Calculated properties

Calculations on Sc2GeHfO7 (Cm) with DFT-PBE (remark: without LO-TO splitting) yield a highest zone-center phonon of 931 cm-1.
Calculations on FeLa2SiO6 (P-1) with DFT-PBE (remark: not the ground state) yield a volume of 12 Å³/atom.
Calculations on Ga2CS (P3m1) with HSE06@PBE yield a theoretical band gap of 1.9 eV.
Calculations on ordered Mg0.5Zn0.5O (P4/mmm) with DFT-PBE (remark: doubtful: it includes the strain energy of another functional's geometry) yield an energy relative to the C2/m order of 0.429 meV/atom.
Calculations on Al5Zn2 (C2/m) (biaxially strained by -1.5% in the (001) plane) with DFT-PBE yield a density of states within about 0.2 eV of the Fermi level of 0.382 states/eV per atom and a mean in-plane stress, positive in tension of -1.540 GPa.
With DFT-PBE, we obtain for GeSi3 (Fmm2) (-1.5% uniaxial strain along [001]) (remark: doubtful: the gap is so narrow that the bands may be crossed or inverted) a theoretical smallest direct gap of 0.298 eV.
With DFT-r2SCAN, we obtain for VNb4C2N3 (P-6m2) a volume of 11 Å³/atom.
Calculations on Ge3N4 (I-43d) (biaxially strained by -1.5% in the (111) plane) with PBE0@PBE yield a theoretical smallest direct gap of 4.303 eV.
Calculations on PtNiSi (Pm) with DFT-PBEsol yield a density of 12.25 g/cm³, a mean distance to the nearest neighbour of 2.311 Å, a lattice constant a of 6.070 Å, a lattice constant b of 3.482 Å, a lattice constant c of 6.134 Å and a β of the conventional cell of 117.8 °.
Calculations on InBSb2 (R3m) with PET-OMat-S (machine-learned potential) yield a shear modulus (Hill average) of 15.66 GPa, a Young's modulus (Hill average) of 42.16 GPa, an elastic constant C11 of 57.85 GPa, an elastic constant C12 of 25.19 GPa, an elastic constant C13 of 50.98 GPa and an elastic constant C33 of 99.28 GPa.
With DFT-PBEsol, we obtain for TaW (Pm-3m) (remark: doubtful: it includes the strain energy of another functional's geometry) an energy relative to the Imma structure of 3.58 meV/atom.
When GeO2 (P42/mnm) is measured, the volume is 9.20 Å³/atom (diffraction). Calculations on rutile GeO2 with revPBE+D3 yield a volume of 10 Å³/atom.